We ran LDA on TaWIr6 (P-6m2) and found that its density of states N(E) averaged over approximately E_F ± 0.2 eV is 0.481 states/eV per atom. We ran HSE06 on hexagonal SrAg2Sn3 (P6/mmm, #191) and found that its density of states N(E) averaged over approximately E_F ± 0.2 eV is 0.259 states/eV per atom. We ran OFR2 on Rb2Sc2Sb2S (I4/mmm) and found that its density of states N(E) averaged over approximately E_F ± 0.2 eV is 0.219 states/eV per atom. We ran HSE06 on tetragonal HfAg3 (P4/nmm, #129) (fixed TiAg3 cell) and found that its density of states N(E) averaged over approximately E_F ± 0.2 eV is 0.293 states/eV per atom. When rhombohedral Rh4Ni (R-3m, #166) is calculated with rMS-RPBEl, the density of states N(E) averaged over approximately E_F ± 0.2 eV is 1.231 states/eV per atom, the degree of spin polarisation around E_F is -10.45 % and the maximum local spin moment is 0.724 μ_B. We ran PBEsol on rhombohedral Mg4ZnTe5 (R-3m, #166) and found that its density of states N(E) averaged over approximately E_F ± 0.2 eV is 0.182 states/eV per atom. When rhombohedral Sc3O (R-3c, #167) is calculated with mBEEF, the density of states N(E) averaged over approximately E_F ± 0.2 eV is 1.043 states/eV per atom. When orthorhombic SrCuO2 (Cmmm, #65) is calculated with PBEsol, the density of states N(E) averaged over approximately E_F ± 0.2 eV is 0.278 states/eV per atom, the Hill shear modulus is 45.57 GPa, the aggregate Young's modulus Y (VRH) is 120.6 GPa, the Poisson's ratio (Voigt–Reuss–Hill average) is 0.323, the v_L (polycrystal) is 5.467 km/s and the shear sound speed (polycrystalline) is 2.797 km/s. When Zr2FeIr2CoAl2 (P-4m2) (+1.5% uniaxial strain along [001]) is calculated with PBEsol, the density of states N(E) averaged over approximately E_F ± 0.2 eV is 0.316 states/eV per atom, the degree of spin polarisation around E_F is -5.99 %, the maximum local spin moment is 0.946 μ_B, the strain energy per atom is 1.431 meV/atom and the uniaxial normal stress (compression negative) is 2.271 GPa. When tetragonal TiTaO4 (I-4m2, #119) (+1.6% (001) biaxial strain, out-of-plane dimension fixed) is calculated with LAK, the density of states N(E) averaged over approximately E_F ± 0.2 eV is 0.251 states/eV per atom, the degree of spin polarisation around E_F is 73.47 % and the maximum local spin moment is 0.725 μ_B. We ran r²SCAN-L on tetragonal CsCd4Bi3 (P4/mmm, #123) (+1.2% strain applied along the [110] axis) and found that its density of states N(E) averaged over approximately E_F ± 0.2 eV is 0.125 states/eV per atom. When trigonal In4NSb3 (P3m1, #156) is calculated with TM, the density of states N(E) averaged over approximately E_F ± 0.2 eV is 0.212 states/eV per atom. When Ti2RuGe2 (P4/mbm) is calculated with HSE06, the density of states N(E) averaged over approximately E_F ± 0.2 eV is 0.321 states/eV per atom. Experiment gives unstrained Fe3Ge (Pm-3m) an ordered moment of 2.2 μB (for Fe, magnetization and Mossbauer spectroscopy). When L12 Fe3Ge (+1% strain applied along the [001] axis) is calculated with PBEsol+SOC, the density of states N(E) averaged over approximately E_F ± 0.2 eV is 0.775 states/eV per atom, the maximum local spin moment is 2.126 μ_B and the maximum absolute local orbital moment is 0.062 μ_B. We ran PBEsol on tetragonal Ta3Cu5 (P4/mmm, #123) and found that its density of states N(E) averaged over approximately E_F ± 0.2 eV is 0.777 states/eV per atom. When monoclinic TlKIn2O2 (Cm, #8) (P = 6 GPa) is calculated with r2SCAN, the density of states N(E) averaged over approximately E_F ± 0.2 eV is 0.083 states/eV per atom. When tetragonal HgSnBi (I4mm, #107) is calculated with PBEsol+D3 (remark: doubtful: it relaxed to a cell whose proportions differ from the given one's by over 8%), the density of states N(E) averaged over approximately E_F ± 0.2 eV is 0.510 states/eV per atom and the mean magnitude of the group velocity on the Fermi surface is 10.43 10⁵ m/s. We ran SG4 on orthorhombic BaAg2Pd (Cmcm, #63) ((100) in-plane biaxial strain of -1.6%) and found that its density of states N(E) averaged over approximately E_F ± 0.2 eV is 0.382 states/eV per atom, its strain energy per atom is 2.186 meV/atom and its average in-plane stress (tensile positive) is -0.757 GPa. We ran vdW-DF-C09 on tetragonal YSc2Pd3 (P4/mmm, #123) ((001) in-plane biaxial strain of +1.6%) and found that its density of states N(E) averaged over approximately E_F ± 0.2 eV is 0.688 states/eV per atom. When cubic Zn7Sn (Fm-3m, #225) is calculated with SCAN, the density of states N(E) averaged over approximately E_F ± 0.2 eV is 0.287 states/eV per atom. We ran PBEsol on WAs (Pnma) and found that its density of states N(E) averaged over approximately E_F ± 0.2 eV is 0.435 states/eV per atom. When hexagonal TiFeAs (P-62m, #189) is calculated with HSE06 (remark: doubtful: a missing or small moment may come from starting with too little spin, or none), the density of states N(E) averaged over approximately E_F ± 0.2 eV is 0.435 states/eV per atom. When Hf2ZrTiSi4 (Pm) (-1.5% uniaxial strain along [100]) is calculated with r2SCAN, the density of states N(E) averaged over approximately E_F ± 0.2 eV is 0.232 states/eV per atom, the strain energy per atom is 3.419 meV/atom and the uniaxial normal stress (compression negative) is -4.407 GPa. We ran MS0 on tetragonal WCrIr6 (P4/mmm, #123) and found that its density of states N(E) averaged over approximately E_F ± 0.2 eV is 0.515 states/eV per atom, its degree of spin polarisation around E_F is 35.50 % and its maximum local spin moment is 2.331 μ_B. When Nb5W4 (I4/mmm) (-1% biaxial strain in the (001) plane) is calculated with LAK, the density of states N(E) averaged over approximately E_F ± 0.2 eV is 0.776 states/eV per atom. When tetragonal CuTa2Sb3 (P-4m2, #115) is calculated with rev-vdW-DF2, the density of states N(E) averaged over approximately E_F ± 0.2 eV is 0.560 states/eV per atom. We ran TM on tetragonal BaSrAu4Sn4 (P4mm, #99) (remark: doubtful: the k-mesh, or the interpolation on it, may be too coarse) and found that its density of states N(E) averaged over approximately E_F ± 0.2 eV is 0.472 states/eV per atom. When rhombohedral NbCo (R-3m, #166) is calculated with HSE06, the density of states N(E) averaged over approximately E_F ± 0.2 eV is 0.673 states/eV per atom, the degree of spin polarisation around E_F is 8.87 %, the maximum local spin moment is 1.942 μ_B and the energy difference ΔE with respect to the Pmma phase is -123.9 meV/atom. When hexagonal Zr4PbC2Se (P-6m2, #187) is calculated with TM, the density of states N(E) averaged over approximately E_F ± 0.2 eV is 0.356 states/eV per atom. We ran LDA on tetragonal URuSb2 (P4/nmm, #129) and found that its density of states N(E) averaged over approximately E_F ± 0.2 eV is 1.574 states/eV per atom, its degree of spin polarisation around E_F is 55.61 % and its maximum local spin moment is 1.026 μ_B. When orthorhombic YNiCu (Pmma, #51) ((100) in-plane biaxial strain of +1%) is calculated with LDA, the density of states N(E) averaged over approximately E_F ± 0.2 eV is 0.611 states/eV per atom, the strain energy per atom is 0.776 meV/atom and the average in-plane stress (tensile positive) is 0.860 GPa. We ran LDA on monoclinic AuAg2Se2 (C2/m, #12) and found that its density of states N(E) averaged over approximately E_F ± 0.2 eV is 0.186 states/eV per atom.